Computed values

r2SCAN+rVV10 gives Hg4CdS5 [P3m1] a mean Bader basin volume (Hg) of 25.1 Å³, a mean Bader basin volume (Cd) of 20.6 Å³ and a mean Bader basin volume (S) of 26.8 Å³. r2SCAN gives Mg4AuGe [P4/mmm] an interband ε2 (3 eV) of 11 and an interband ε2 (5 eV) of 4.2. r2SCAN+rVV10 predicts that RbCmSiS4 [Pnma] has a nearest neighbours (Si–S) of 2.10 Å, a nearest neighbours (Cm–S) of 2.81 Å and a nearest neighbours (Rb–S) of 3.27 Å. r2SCAN+rVV10 gives CsKSiTe2Se [C2/m] an energy above hull of 31 meV/atom, a cohesive energy of 3.28 eV/atom, a density of 3.85 g/cm³ and a formation energy with spin-orbit coupling of -0.902 eV/atom. r2SCAN predicts that PdAuSb [I4mm] has a states at Fermi level with spin-orbit coupling of 0.34 per eV per atom. r2SCAN predicts that the 193Ir Mössbauer spectrum of Ti5Ir4Pd [P4/mmm] has a mean isomer shift against Ir metal of 1.35 mm/s. r2SCAN+rVV10 predicts that Sr6PtAs2N [P21/c] has a mean Bader basin volume (Sr) of 21.7 Å³, a mean Bader basin volume (Pt) of 44.4 Å³, a mean Bader basin volume (As) of 48.3 Å³ and a mean Bader basin volume (N) of 23.1 Å³. r2SCAN+rVV10 predicts that Hg3UBr6 [Pnnm] has an electrons per atom (filled shells, Hg 5d) of 10, a band centre from the Fermi level (filled shells, Hg 5d) of -6.32 eV, an electrons per atom (filled shells, U 6d) of 2.6, an electrons per atom (filled shells, U 5f) of 2.8, a band centre from the Fermi level (filled shells, U 5f) of -1.95 eV and an electrons per atom (filled shells, Br 4p) of 5.2. r2SCAN gives Mg3CoRh2Sn3 [P-62m] a sizes of spin moments (with spin-orbit coupling, Co) of 0.88 μB and a net spin moment (with spin-orbit coupling) of 0.68 μB per formula unit. r2SCAN gives Ba2PdCmO6 [Fm-3m] a theoretical whole band gap of the insulating spin of 2.19 eV. r2SCAN+SOC gives SrAg2(CO3)2 [P-3] a valence spin splitting of 0.00 meV, a valence spin splitting coefficient α of 0.00 eV Å, a conduction spin splitting of 0.00 meV and a conduction spin splitting coefficient α of 0.00 eV Å. r2SCAN+rVV10 predicts that C10H12O14Y2 [P-1] has a bulk modulus of 25 GPa. r2SCAN+rVV10 predicts that SrAuSb [P63/mmc] has a volume of 27.7 Å³/atom. When it is measured, the volume is 27.40 Å³/atom (diffraction). r2SCAN predicts that Y3Ag2 [I4/mmm] has a resistivity times mean free path along worst axis of 150 ×10⁻¹⁶ Ω m². r2SCAN gives Hf4Rh3Zn [I4/mmm] a theoretical band gap of 0.00 eV. r2SCAN gives NbCo4Au [F-43m] a formation energy of -0.04 eV/atom.